Calculated properties

- Ca3Ir4Si4 (space group I-43m): DFT-r2SCAN cell volume per atom 18.6 Å³ per atom [observed: volume 18.55 Å³/atom (diffraction)]
- hexagonal elpasolite Cs2NaAlF6 (space group R-3m): DFT-r2SCAN position of the hole polaron level relative to the valence band edge 4.03 eV, stabilisation energy of the self-trapped hole relative to the delocalised hole 1.602 eV
- β-strontium orthosilicate, atoms: as cut: G₀W₀@r²SCAN calculated G₀W₀ quasiparticle band gap 7.60 eV
- C2InV5 (space group No. 71): DFT-r2SCAN incompressibility 213 GPa
- Mg2P3SbSn2 (space group No. 5): r²SCAN+rVV10 magnetic moment per atom 0.00 μB/atom
- CdCl4Li2 (space group No. 74): DFT-r2SCAN magnetic moment per atom 0.00 μB/atom
- GeHfTa(001) slab (space group No. 139): DFT-r2SCAN (remark: on (001), next to Hf) energy barrier for dissociating gaseous H2 on the surface (r²SCAN) 0.211 eV, r²SCAN barrier height ΔE‡ for dissociating adsorbed H2 0.50 eV, H2 dissociation TS energy (r2SCAN) 0.21 eV, final-state energy for H2 dissociation onto adjacent sites (r2SCAN) -0.17 eV
- Pt3Au2 (space group R-3m): DFT-r2SCAN shear modulus 42 GPa, Young modulus 120 GPa
- BCu2InS4 (space group No. 82): HSE06 with spin-orbit coupling where it matters, averaged at 300 K, over all directions average effective mass of holes with the HSE06 hybrid functional 1.26 m_0
- BeGeN2 (space group No. 33), point defect Zn_i: the study of a defect (r²SCAN, against HSE06's band edges) ΔEf of the defect at midgap under optimal growth conditions for its formation 6.85 eV, interstitial formation energy at mid-gap (elemental reference) 6.85 eV
- Ca7Ce8Re8InH48 (space group F-43m): DFT-r2SCAN formation enthalpy -0.57 eV per atom
- Mn2Ni (space group No. 62): DFT-r2SCAN E(lowest collinear) − E(noncollinear) 0.0 meV per magnetic atom, energy gain of noncollinear order at fixed geometry 0.0 meV per magnetic atom, noncoplanar energy gain ΔE vs. the lowest collinear or coplanar spin arrangement 0.0 meV per magnetic atom, energy gain of the lowest magnetic state found (collinear or noncollinear) over the trial's own order 0.0 meV per magnetic atom, m_net per magnetic atom (spins free to rotate) 0.00 Bohr magnetons, net magnetization after relaxing the spin orientations 0.00 T
- Ba2O5Y2 (space group No. 12), point defect Ni_i: r²SCAN, against HSE06's band edges donor ionisation energy (EC − ED) 1.08 eV, deepest defect energy level (above the VBM or below the CBM, whichever is closer) 1.85 eV
- Ba3Nb2O9Sr (space group No. 176): DFT-HSE06 calculated Eg (direct) 5.19 eV, calculated electronic band gap Eg with SOC included 5.17 eV
- BHf2Pb (space group No. 194): DFT-r2SCAN formation enthalpy -0.57 eV per atom
- Hf3O8Sn (space group No. 2): r²SCAN+rVV10 shear modulus 81 GPa, Young modulus 215 GPa